Calculated properties

According to PBE+D3(BJ), Ga8Te2Se5S [No. 156] (ε_[11-20] = -1%, uniaxial) has a lattice constant a of 3.833 Å, a lattice constant c of 32.16 Å, a density of 5.062 g/cm³, a mean distance to the nearest neighbour of 2.478 Å, a shortest distance from Ga to its first shell of neighbours of 2.413 Å and a longest distance from Ga to its first shell of neighbours of 2.616 Å.
According to rev-vdW-DF2, Ge4SSe2Te [No. 6] (ε_[100] = +0.75%, uniaxial) has a volume of 24 Å³/atom.
At the SCAN level, GaFe2PrSb [No. 107] (remark: doubtful) shows a density of states within about 0.2 eV of the Fermi level of 0.899 states/eV per atom.
According to DFT (PBEsol), ScInCu2O4 [No. 149] has a hole mass (harmonic mean over directions) of 3.549 m_e and an energy relative to the P-3m1 order of 18.52 meV/atom.
According to r2SCAN meta-GGA, Cu2SbBr [No. 166] has a volume of 19 Å³/atom.
According to PET-MAD-S 1.6+D3(BJ) (machine-learned potential), Al4TeSe2S [P3m1] has a volume of 25 Å³/atom.
At the rev-vdW-DF2 level, WTaSi4 [No. 12] (under biaxial strain of +2.4% in the (010) plane, other dimensions fixed) shows a density of states within about 0.2 eV of the Fermi level of 0.268 states/eV per atom.
According to MACE-MPA-0 (machine-learned potential), VBiCs4Cl12 [No. 164] has a volume of 39 Å³/atom.
According to r2SCAN+D3(BJ), RuO4 [No. 15] (at 2 GPa) has a longest distance from O to its first shell of neighbours of 1.687 Å and a change in volume of -8.532 %.
At the DFT (PBE) level, antifluorite Na2Se [Fm-3m] (-2% uniaxial strain along [001]) shows a volume of 26 Å³/atom. When unstrained Na2Se (Fm-3m) is measured, the volume is 26.31 Å³/atom (diffraction).
At the rSCAN level, GeSi2 [No. 164] (ε_[1-100] = -2.4%, uniaxial) shows a mean electron mass of 0.28 m_e.
At the TPSS level, delta-HfN shows an elastic constant C44 of 118.3 GPa, a Poisson's ratio (Hill average) of 0.257, a longitudinal speed of sound in a polycrystal of 6.006 km/s, a transverse speed of sound in a polycrystal of 3.437 km/s and an elastic Debye temperature of 502.3 K. When it is measured, the C44 is 150 GPa (rock salt), the Poisson's ratio is 0.28 (sound velocity) and the Debye temperature is 421 K (B1, calorimetric, computed per mole of metal atoms, not per mole of all atoms, low-temperature specific heat).
According to DFT (PBEsol), Al2ScLaO6 [No. 225] has a calculated band gap of 1.8 eV.
According to DFT (PBE), ZnHgCdS3 [No. 156] (under biaxial strain of +2% in the (0001) plane, other dimensions fixed) has an energy relative to the unstrained cell of 6.655 meV/atom and a mean in-plane stress, positive in tension of 2.311 GPa.
According to PET-OMat-S (machine-learned potential), MoZrH [No. 38] has a volume of 13 Å³/atom.
According to DFT (PBE), a two-dimensional (2D) nanosheet of WSe2 has an electron affinity of 3.4 eV.
According to DFT (PBE), In2AlP3 [P3m1] (+1.6% uniaxial strain along [0001], other dimensions held) has a mean distance to the nearest neighbour of 2.486 Å, a shortest distance from In to its first shell of neighbours of 2.549 Å and a longest distance from In to its first shell of neighbours of 2.608 Å.
According to GFN1-xTB (tight binding), hcp Ru [No. 194] (biaxial ε∥ = -1.6%, (10-10) plane) has a lowest optical phonon at the zone centre (negative if imaginary) of 166.8 cm⁻¹.
At the DFT (PBE) level, Ga3PAsSb [P3m1] (remark: doubtful) shows an elastic constant C44 of 33.05 GPa, a Poisson's ratio (Hill average) of 0.259, a Vickers hardness (empirical estimate) of 4.923 GPa, a longitudinal speed of sound in a polycrystal of 4.536 km/s, a transverse speed of sound in a polycrystal of 2.587 km/s and an elastic Debye temperature of 293.4 K.
According to DFT (PBE), Pt3RuZr4Si4 [No. 6] (ε_[010] = +2%, uniaxial) has a density of states within about 0.4 eV of the Fermi level of 0.528 states/eV per atom, an energy relative to the unstrained cell of 3.945 meV/atom and a uniaxial stress, positive in tension of 3.760 GPa.
According to HSE03, GaTlZnO4 [No. 160] (ε_[11-20] = -1%, uniaxial) has a calculated smallest direct gap of 1.545 eV.
According to DFT (PBE), trigonal NbLiO3 (ε_[11-20] = -1%, uniaxial) (remark: without LO-TO splitting) has a top optical phonon of 860 cm-1. When unstrained NbLiO3 (R-3) is measured, the highest zone-centre phonon is 738 cm⁻¹ (powder, Raman scattering).
At the PET-OMAD-S (machine-learned potential) level, B20 RuSi shows a lowest optical phonon at the zone centre (negative if imaginary) of 138.2 cm⁻¹.
According to DFT (PBEsol), InGaAs2 [P-4m2] (on the lattice of InGaP2) has a calculated smallest direct gap of 0.479 eV. Experimentally, Ga0.5In0.5As (alloy, F-43m) has a band gap of 0.72 eV (polycrystal, 300 K, direct, n = 5e16 to 2.5e18 cm-3, photoconductivity).